Crystal	Space group	Case	experiment	Method	Remark	Result
RuCo5	P2/m	(0 0 1) surface, film 18.6 angstroms in thickness	-	PBE	-	workfunction 5.01 eV
HfTi3O8	I-42m	-	-	PET-OMAD-S (machine-learned potential)	-	V/N 10.0 Å³/atom
Zn3S2Se	Imm2	(0 1 0) surface, film 11.6 angstroms in thickness	-	PBEsol	-	electron affinity (EA) 3.80 eV
Ti5RuAl10	P4mm	-	-	MACE-MPA-0 (machine-learned potential)	-	elastic stiffness constant C44 99.98 GPa; Hill-averaged Poisson ratio 0.269
tetragonal perovskite potassium niobate	-	-	volume = 12.98 Å³/atom (diffraction)	PBEsol	-	V/N 12.8 Å³/atom
Ta3Nb3C2N4	C2	-	-	PBE	-	density of states within about 0.4 eV of the Fermi energy 0.242 states/eV per atom; mixing enthalpy with respect to C2 TaNbN2 and C2 TaNbC2 -53.02 meV per atom
InGa4As5	R3m	(11-20) surface, film 8.1 angstroms in thickness	Ga0.8In0.2As (alloy, F-43m): band gap = 1.13 eV (film, 300 K, direct; epitaxial single crystal on (100) GaAs, n = 1e17-1e18 cm-3, electroreflectance)	HSEsol	-	calculated direct band gap 1.827 eV
BN	F-43m	(110) surface, 5.1 Å film	-	LDA	doubtful: it includes the strain energy of another functional's geometry	surface formation energy 3.29 J/m²
Fe2SnGe	P-6m2	-	-	vdW-DF-C09	doubtful: it includes the strain energy of another functional's geometry	enthalpy of formation 0.02 eV atom⁻¹
3R-MoSSe	-	two-dimensional structure, layer count 3	-	r2SCAN	doubtful	electron affinity (EA) 5.59 eV
YInGa2N4	I-4	Pb-for-Y substitution, site fraction 1/4	-	r2SCAN	-	ΔE_sub 5.12 eV
HfGe3Si4O16	P1	-	-	r2SCAN	doubtful: the cell and its end members may not have kept one structure	mixing enthalpy with respect to P21 HfSiO4 and P21 GeSiO4 7.625 meV per atom
Al5In3P4As2Sb2	Cm	-	-	PBE	-	orientationally averaged effective hole mass (harmonic average) 0.209 m₀
In2SeS	P63mc	sheet, 2 layers	-	r2SCAN+D3(BJ)	doubtful	electron affinity (EA) 4.43 eV
NiAl2In	P2/m	-	-	PET-OMat-S (machine-learned potential)	-	compression modulus 87 GPa
brucite-type H2FeO2	-	-	-	rev-vdW-DF2	-	magnetization M 0.80 μ_B/atom